compound & symmetry & case & theory & result & experiment \\
\hline
Ag3 O3 V1 & I$\bar{4}$3m, cubic & - & r2SCAN meta-GGA & largest spin moment on one atom 0.000 μB & - \\
Cs2S & P63/mmc & on the lattice of Cs2Se & PBE+D3 & bulk modulus 11 GPa & unstrained Cs2S (Pnma): bulk modulus = 6.7 GPa \\
Mn3Fe3Ni2 & P4mm & - & MEAM (force field) & bulk modulus 158 GPa & - \\
O6 Sr2 Ta1 Zr1 & P4/mmm, tetragonal & - & r2SCAN meta-GGA & formation energy -3.37 eV per atom & - \\
Cr1 Mo1 N2 & P$\bar{3}$m1, trigonal & +0.75% uniaxial strain along [1-100] & BLYP & density of states within about 0.2 eV of the Fermi level 0.741 states/eV per atom; mean Fermi velocity 3.992 10⁵ m/s; energy relative to the unstrained cell 0.809 meV/atom; uniaxial stress, positive in tension 3.094 GPa & - \\
PtPd2 & I4/mmm & +2% uniaxial strain along [100], other dimensions held & DFT (PBE) & density of states within about 0.2 eV of the Fermi level 2.129 states/eV per atom; energy relative to the unstrained cell 5.128 meV/atom; uniaxial stress, positive in tension 5.014 GPa & - \\
Mo$_{5}$B$_{2}$Si (T2) & - & +2.4% biaxial strain in the (001) plane, other dimensions held & DFT (PBEsol) & calculated band gap 0.00 eV & unstrained Mo5B2Si (I4/mcm): band gap = 0 eV (a metal, no gap) \\
Eu2 Ge2 Re15 & R$\bar{3}$m, rhombohedral & - & PBE+U & magnetic moment 0.74 μB per atom & - \\
Co1 Fe1 Pt1 & I4mm, tetragonal & - & r2SCAN meta-GGA & density of states within about 0.2 eV of the Fermi level 0.593 states/eV per atom; mean Fermi velocity 4.465 10⁵ m/s; spin polarisation near the Fermi level -54.78 %; largest spin moment on one atom 3.108 μB & - \\
tetragonal hafnia & - & -1.5% biaxial strain in the (001) plane & PET-MAD-S 1.6+D3(BJ) (machine-learned potential) & volume 10.8 Å³ per atom & unstrained HfO2 (P21/c): volume = 11.53 Å³/atom (diffraction) \\
N6 Nb2 Ta3 V1 & P3, trigonal & +2.4% biaxial strain in the (0001) plane & DFT (PBE) & volume 11.6 Å³ per atom & - \\
3R-niobium diselenide & - & -3% biaxial strain in the (0001) plane & GFN1-xTB (tight binding) & density of states within about 0.2 eV of the Fermi level 1.409 states/eV per atom; mean Fermi velocity 1.419 10⁵ m/s; energy relative to the unstrained cell 9.791 meV/atom; mean in-plane stress, positive in tension -3.198 GPa & - \\